First-principles data

With rev-vdW-DF2, we obtain for TiSnTe4 [P2/m] (on the lattice of TiPtTe4) a computed bandgap energy of 0.00 eV.

Calculations on ordered Ga0.5Al0.5Sb [R3m] with revPBE yield an average volume per atom of 30.6 Å3/atom.

Calculations on alpha-NiS [P63/mmc] with r2SCAN yield a ΔEf of -0.37 eV atom⁻¹. In experiments on it, the formation enthalpy is -92.8 kJ/mol (NiAs type, 298 K).

Calculations on o-hafnia [Pca2_1] ([010] axis strained uniaxially by +0.8%) with SCAN yield a direction-averaged hole mass mh (harmonic mean) of 1.856 m_0.

With GW (G0W0 from PBE), we obtain for Ge2Ga2O5 [P-3m1] (under 1 GPa) a computed smallest direct gap of 1.399 eV.

Calculations on InN [P63/mmc] with rev-vdW-DF2 yield a shear modulus (VRH average) of 34.22 GPa, a modulus of elasticity (Hill average) of 95.42 GPa, an energy relative to wurtzite of 344.5 meV per atom and an isotropic Poisson ratio (VRH) of 0.394.

Calculations on ZnCaCl4 [P2/m] with PBE+D3(BJ) (remark: without LO-TO splitting) yield an ω_max(Γ) of 286 cm^-1.

Calculations on Al2Ga2N3P [Pm] with PET-MAD-S 1.6 (machine-learned potential) yield an average volume per atom of 12.8 Å3/atom.

Calculations on Ge4C [C2/m] with AM05 (remark: doubtful: it includes the strain energy of another functional's geometry) yield a ΔEf of 0.39 eV atom⁻¹.

Calculations on a sheet of ordered AlSe0.5S0.5 with PBE0@PBE yield a computed bandgap energy of 3.49 eV.

Calculations on a sheet of WSSe with HSE03 yield a computed smallest direct gap of 2.222 eV.

Calculations on a sheet of GeSb2S4 with HSE06@PBE (remark: doubtful) yield a conduction band minimum below the vacuum level of 5.79 eV.

With vdW-DF-cx, we obtain for Pd5Sr [P6/mmm] (remark: doubtful) a DOS at EF of 0.905 states/eV per atom.

With PBE, we obtain for VTa5C6 [P-3m1] ([11-20] axis strained uniaxially by +1.5%) a mean density of states in a window of roughly ±0.4 eV centred on EF of 0.372 states/eV per atom, a strain-induced change in total energy of 3.300 meV per atom and a uniaxial stress (tension positive) of 6.928 GPa.

With PBEsol, we obtain for YTaO4 [P-4m2] (at 6 GPa) an average volume per atom of 10.9 Å3/atom. Experimentally, YTaO4 (P2/c) at ambient pressure has a volume of 12.22 Å³/atom (diffraction).

With PBE, we obtain for CdPbSSe [Pmm2] (remark: doubtful) a direction-averaged hole mass mh (harmonic mean) of 0.735 m_0.

With PBE, we obtain for a sheet of TiZrP2Cl2 (in-plane strain: +2%, biaxial) (remark: doubtful) an ionisation energy of 5.62 eV.

Calculations on ordered InP0.5As0.5 [P-4m2] with SCAN (remark: doubtful: the result may have an error that comes from the set-up or the analysis; without LO-TO splitting) yield an ω_max(Γ) of 309 cm^-1.

With PBE0@PBE, we obtain for Y2O3 (yttria) [R-3c] a computed bandgap energy of 6.87 eV. In experiments on Y2O3 (Ia-3), the band gap is 5.5 eV.

Calculations on YScN2 [P3m1] with optB88-vdW (remark: doubtful: it includes the strain energy of another functional's geometry) yield a ΔEf of -2.06 eV atom⁻¹.

Calculations on LuAlO3 (LuAP) [R-3] (using the ScAlO3 cell parameters) with WC yield a CBM effective mass of 0.68 m_0.

Calculations on NiSbTe4 [P2/m] (biaxial ε∥ = +0.8%, (010) plane) with SCAN yield a mean density of states in a window of roughly ±0.2 eV centred on EF of 0.567 states/eV per atom.

Calculations on ZnHgSSe [R3m] with SevenNet-l3i5+D3(BJ) (machine-learned potential) yield a second-order elastic constant C44 of 11.93 GPa, an isotropic Poisson ratio (VRH) of 0.386, a longitudinal sound velocity vl (polycrystalline) of 3.387 km/s, a transverse sound velocity vt of the polycrystalline aggregate of 1.462 km/s and a Debye temperature ΘD from the average sound velocity of 170.2 K.

Calculations on Sn2PtGd [P4/mmm] with MACE-MPA-0 (machine-learned potential) yield a shear modulus (VRH average) of 30.98 GPa, a modulus of elasticity (Hill average) of 82.51 GPa, a second-order elastic constant C11 of 111.8 GPa, a second-order elastic constant C12 of 71.01 GPa, a second-order elastic constant C13 of 65.91 GPa and a second-order elastic constant C33 of 107.2 GPa.